Computed values

cobalt chromate (space group Pnma, No. 62), shear strain of +4.5% between the [001] and [100] directions | PBEsol | average nearest-neighbor distance ⟨dNN⟩ 1.706 Å | minimum first-shell coordination distance d_min of Cr 1.639 Å | longest Cr–X distance (X = first-shell neighbor) 1.729 Å
BaSrCdAs2 (space group P3m1, No. 156) | PET-MAD-S 1.6 (machine-learned potential) (remark: without LO-TO splitting) | maximum zone-center phonon frequency (no LO-TO splitting) 160 cm^-1
cubic pyrochlore silver antimonate | HSE06 | calculated minimum vertical band gap 1.701 eV; vs experimental value: optical gap = 2.3 eV (at room temperature, by spectroscopic ellipsometry, on a polished pressed pellet)
Ba2Mn2Sb3Bi (space group I4mm, No. 107), +3% (001) biaxial strain, out-of-plane dimension fixed | PBE | average nearest-neighbor distance ⟨dNN⟩ 3.126 Å | minimum first-shell coordination distance d_min of Sb 2.775 Å | longest Sb–X distance (X = first-shell neighbor) 3.651 Å